At the r2SCAN meta-GGA level, cubic K3Sb (Fm-3m) (at 3 GPa) (remark: without LO-TO splitting) shows a highest zone-center phonon of 139 cm⁻¹.

At the DFT (PBE) level, ordered AlP₀.₈₇₅As₀.₁₂₅ (R3m) (ε_biax = +0.75% in the (0001) plane) shows a lattice constant a of 3.942 Å, a lattice constant c of 76.39 Å, a density of 2.460 g/cm³, a mean distance to the nearest neighbour of 2.390 Å, a shortest distance from As to its first shell of neighbours of 2.441 Å and a longest distance from As to its first shell of neighbours of 2.475 Å.

At the DFT (PBE) level, D022 TaGa₃ (at 9 gigapascals) shows a volume of 15.2 Å³ per atom. Experimentally, TaGa3 (I4/mmm) at ambient pressure has a volume of 16.05 Å³/atom (diffraction).

According to MACE-MPA-0 (machine-learned potential), ZnIn₂GeO₆ (P-6m2) has a volume of 12.5 Å³ per atom.